{"formula": "NaHCl2", "sg": "Pnnm", "case": "+1.5% uniaxial strain along [010]", "xc": "vdW-DF-cx", "volume [Å³ per atom]": 21.0}
{"formula": "Ti2RhAl2", "sg": "R3m", "xc": "SevenNet-0 (machine-learned potential)", "volume [Å³ per atom]": 16.1}
{"formula": "VCrPt2", "sg": "P4/mmm", "xc": "PBEsol", "remark": "doubtful: the run may have ended in a false, metastable or unconverged electronic or spin state", "volume [Å³ per atom]": 13.4}
{"formula": "TaW3SSe7", "sg": "P3m1", "case": "under uniaxial strain of -1% in the [11-20] direction", "xc": "rev-vdW-DF2", "volume [Å³ per atom]": 20.5}
{"formula": "4H-Ag", "sg": "P63/mmc", "case": "-2% uniaxial strain along [11-20]", "xc": "r2SCAN", "volume [Å³ per atom]": 17.2, "lab value": "unstrained Ag (P63/mmc): volume = 18.04 Å³/atom (diffraction)"}
{"formula": "Sn6H18F2N2Pd", "sg": "C2/m", "xc": "rVV10", "volume [Å³ per atom]": 15.1}
{"formula": "silicon diselenide", "sg": "P-3m1", "case": "under uniaxial strain of -3% in the [11-20] direction", "xc": "rev-vdW-DF2", "volume [Å³ per atom]": 21.3, "lab value": "unstrained SiSe2 (Ibam): volume = 28.25 Å³/atom (diffraction)"}
{"formula": "FeC4O4", "sg": "Ibam", "xc": "r2SCAN+rVV10", "volume [Å³ per atom]": 13.6}
{"formula": "AgCu2PO4", "sg": "I-42m", "xc": "r2SCAN", "volume [Å³ per atom]": 11.8}
{"formula": "C7H5IO2", "sg": "P21", "case": "at 1.5 GPa", "xc": "r2SCAN+rVV10+SOC", "volume [Å³ per atom]": 10.6, "lab value": "C7H5IO2 (P21) at ambient pressure: volume = 11.98 Å³/atom (153 K, diffraction)"}
{"formula": "antiperovskite Sc3InN", "sg": "Pm-3m", "xc": "r2SCAN-L", "volume [Å³ per atom]": 17.7, "lab value": "volume = 17.60 Å³/atom (diffraction)"}
{"formula": "InGa2AlSb4", "sg": "Ama2", "xc": "SevenNet-l3i5+D3(BJ) (machine-learned potential)", "volume [Å³ per atom]": 30.0}
{"formula": "Ga7P2Bi2Sb3", "sg": "R3m", "xc": "PET-MAD-S 1.6 (machine-learned potential)", "volume [Å³ per atom]": 27.2}
{"formula": "CsMnVF6", "sg": "P312", "xc": "MACE-MPA-0 (machine-learned potential)", "volume [Å³ per atom]": 21.1}
{"formula": "Ti2FeIr2PdTl2", "sg": "P-4m2", "xc": "r2SCAN", "volume [Å³ per atom]": 15.8}
{"formula": "Sc2TeS", "sg": "R-3m", "xc": "r2SCAN", "volume [Å³ per atom]": 21.4}
{"formula": "TaReTe4", "sg": "Pmmn", "xc": "LDA", "volume [Å³ per atom]": 24.2}
{"formula": "Ir2HgGa", "sg": "Fm-3m", "xc": "TM", "volume [Å³ per atom]": 15.4}
{"formula": "NdPd2Sn2", "sg": "I4/mmm", "case": "under uniaxial strain of -1% in the [100] direction", "xc": "PBEsol", "volume [Å³ per atom]": 22.2}
{"formula": "Ca5MnSe6", "sg": "C2/m", "xc": "MACE-MPA-0 (machine-learned potential)", "volume [Å³ per atom]": 25.6}
{"formula": "Ti3PtO", "sg": "Pm-3m", "xc": "r2SCAN", "volume [Å³ per atom]": 13.6}
{"formula": "Sb2PTe3", "sg": "Cm", "case": "under uniaxial strain of +0.5% in the [001] direction", "xc": "SevenNet-0+D3(BJ) (machine-learned potential)", "remark": "doubtful: the cells may differ in a second way, such as a distortion that only some of them made, so their differences needn't come from the stated change", "volume [Å³ per atom]": 28.7}
{"formula": "chalcopyrite AgGaS2", "sg": "I-42d", "case": "+3.6% biaxial strain in the (100) plane", "xc": "mBEEF", "volume [Å³ per atom]": 22.5, "lab value": "unstrained AgGaS2 (I-42d): volume = 21.15 Å³/atom (diffraction)"}
{"formula": "Sc2GeO4", "sg": "Fd-3m", "case": "P = 12 GPa", "xc": "PET-OMat-S (machine-learned potential)", "volume [Å³ per atom]": 12.4}
{"formula": "BiSbOS2", "sg": "P4/nmm", "xc": "MACE-MPA-0+D3(BJ) (machine-learned potential)", "volume [Å³ per atom]": 20.8}
{"formula": "Sc6O", "sg": "P-31m", "case": "-1.2% biaxial strain in the (0001) plane", "xc": "PBEsol", "volume [Å³ per atom]": 19.8}
{"formula": "NbW3Se5Te3", "sg": "P3m1", "case": "under uniaxial strain of -3% in the [0001] direction", "xc": "rVV10", "volume [Å³ per atom]": 23.0}
{"formula": "VMo2Si3C6", "sg": "P3m1", "case": "under uniaxial strain of +1% in the [1-100] direction", "xc": "PBEsol", "volume [Å³ per atom]": 11.2}
{"formula": "PbFCl-type gadolinium oxychloride", "xc": "PBEsol", "volume [Å³ per atom]": 16.9}
{"formula": "Ba2LiAg3Sn4", "sg": "P-4m2", "xc": "PET-OMat-S (machine-learned potential)", "volume [Å³ per atom]": 27.6}
{"formula": "InAl2C", "sg": "P63/mmc", "case": "at 6 GPa", "xc": "OFR2", "volume [Å³ per atom]": 14.0}
{"formula": "Au12In3Sn", "sg": "P4/mmm", "xc": "PBEsol", "volume [Å³ per atom]": 18.1}